First-principles data

Q: What does HSE06 hybrid DFT give for Ag2Al2STe3 [P1]?
A: The average volume per atom is 28 A^3/atom.

Task: estimate the r2SCAN meta-GGA result for LiO2Cl [Cmcm].
Answer: average volume per atom 14 A^3/atom
In the lab, LiO2Cl (P42/ncm) shows a volume of 14.35 Å³/atom (293 K, diffraction).